DFT results

| Formula | Space group | Case | observed | Method | Result |
|---|---|---|---|---|---|
| intermetallic TaTiMo | I4mm | - | - | GGA-PBEsol | density 11.04 g/cc; mean nearest-neighbour distance 2.711 Å; length of lattice vector a 3.197 Å; unit-cell edge length c 9.564 Å; mean bond length between the Ti site and its 14 nearest neighbours 2.961 Å |
| CuAl2-type CuIn2 | - | - | - | GGA-PBEsol | density 8.495 g/cc; mean nearest-neighbour distance 2.741 Å; length of lattice vector a 6.625 Å; unit-cell edge length c 5.223 Å; mean bond length between the Cu site and its 10 nearest neighbours 2.767 Å |
| cubic Na3SbSe4 | I-43m | +1.5% biaxial strain in the (001) plane | - | r²SCAN | density 3.943 g/cc; mean nearest-neighbour distance 2.718 Å; shortest Sb–neighbor distance in the first coordination shell 2.494 Å; longest Sb–neighbour distance in the first coordination sphere 2.494 Å |
| rock-salt HfN | Fm-3m | - | density = 13.84 g/cm³ (fcc, theoretical density), a = 4.52 Å (experimental value quoted from Structure Reports) | GGA-PBEsol | density 14.02 g/cc; mean nearest-neighbour distance 2.251 Å; length of lattice vector a 4.501 Å; mean bond length between the N site and its 6 nearest neighbours 2.251 Å |
| CuAu-ordered GaAlN2 | - | - | - | GGA-PBEsol | density 4.739 g/cc; mean nearest-neighbour distance 1.909 Å; length of lattice vector a 3.142 Å; unit-cell edge length c 4.425 Å; mean bond length between the N site and its 4 nearest neighbours 1.922 Å |
| CuZnP (copper zinc phosphide) | F-43m | - | - | GGA-PBEsol | density 6.063 g/cc; mean nearest-neighbour distance 2.423 Å; length of lattice vector a 5.595 Å; mean bond length between the Cu site and its 4 nearest neighbours 2.423 Å |
| L12 LuPt3 | Pm-3m | - | a = 4.027 Å (diffraction) | GGA-PBEsol | density 19.36 g/cc; mean nearest-neighbour distance 2.846 Å; length of lattice vector a 4.025 Å; mean bond length between the Lu site and its 12 nearest neighbours 2.846 Å |
| ScCu2Si2 (scandium copper silicide) | I4/mmm | - | - | GGA-PBEsol | density 5.305 g/cc; mean nearest-neighbour distance 2.421 Å; length of lattice vector a 3.777 Å; unit-cell edge length c 10.01 Å; mean bond length between the Sc site and its 16 nearest neighbours 3.019 Å |